Simulation summary

With revPBE, we obtain for Cu₂CoNi in #119 a net magnetization of 0.5 μ_B/atom. With GGA-PBE, we obtain for Rb₂MnTe₂ in #72 (under biaxial strain of -1.5% in the (001) plane) a net magnetization of 1.0 μ_B/atom. With vdW-DF-cx, we obtain for La₂FeAlO₆ in #148 (under biaxial strain of +3% in the (0001) plane) a net magnetization of 0.5 μ_B/atom. Calculations on K₂NiO₂ in #139 with GGA-PBEsol yield a net magnetization of 0.4 μ_B/atom. Calculations on Na₂V₄O₉ in #12 with PBE+U yield a net magnetization of 0.3 μ_B/atom. With LDA, we obtain for NaLaVO₄ in #107 (applied [001]–[100] shear of +5.4%) a net magnetization of 0.1 μ_B/atom. With GGA-PBE, we obtain for TaVSe₅ in #107 (pressurized to 1.5 GPa) a net magnetization of 0.0 μ_B/atom. With GGA-PBEsol, we obtain for CoV₂RuO₆ in #146 (under biaxial strain of +1% in the (0001) plane) a net magnetization of 0.3 μ_B/atom. Measurements on Co (fcc, Fm-3m) find a saturation moment per atom of 1.7 μB (bulk phase value). With GGA-PBEsol, we obtain for beta-cobalt (FM) a net magnetization of 1.6 μ_B/atom. With GGA-PBE, we obtain for Ti₂Ni₂In in #136 a net magnetization of 0.0 μ_B/atom. With GGA-PBE, we obtain for FeCo₂ in #12 a net magnetization of 1.9 μ_B/atom. With PBEsol+U, we obtain for MgCo₇O₈ in #156 (remark: not the ground state) a net magnetization of 1.3 μ_B/atom. Calculations on BaSr₂V₂O₈ in #166 with r²SCAN yield a net magnetization of 0.0 μ_B/atom. With r²SCAN, we obtain for BaPbFeBiO₆ in #216 (AFM stacking of FM (111) layers) a net magnetization of 0.0 μ_B/atom. Calculations on La₂Ni₁₇B₃ in #166 with GGA-PBE yield a net magnetization of 0.0 μ_B/atom. Calculations on SbFeO₃ in #161 (under biaxial strain of -0.5% in the (0001) plane) with revTPSS yield a net magnetization of 0.0 μ_B/atom. Calculations on VSn₂S₆ in #164 (under biaxial strain of -2% in the (0001) plane) with LDA yield a net magnetization of 0.1 μ_B/atom. Calculations on Li₄CuFeO₄ in #10 with revPBE yield a net magnetization of 0.2 μ_B/atom. With rev-vdW-DF2, we obtain for MoSn₂S₆ in #12 (-1% strain applied along the [100] axis) a net magnetization of 0.1 μ_B/atom. Measurements on Fe0.3333Co0.3333Ni0.3333 (alloy, Fm-3m) find a saturation moment per atom of 1.7 μB (5 K, SQUID magnetometry). With r²SCAN, we obtain for FeCoNi in #156 a net magnetization of 1.7 μ_B/atom. With WC, we obtain for vanadium diselenide (VSe₂) in #164 (under biaxial strain of +2.25% in the (0001) plane) a net magnetization of 0.0 μ_B/atom. Calculations on CCoTS (Cu₂CoSnS₄) in #42 (+2% strain applied along the [001] axis) with PBE+U yield a net magnetization of 0.0 μ_B/atom. When CoFe (Pm-3m) is measured, the saturation moment per atom is 2.5 μB (0 K). Calculations on CoFe in #74 with GGA-PBE yield a net magnetization of 2.1 μ_B/atom. Calculations on FeNiO₂ in #12 (-1.5% strain applied along the [010] axis) with GGA-PBEsol yield a net magnetization of 0.0 μ_B/atom.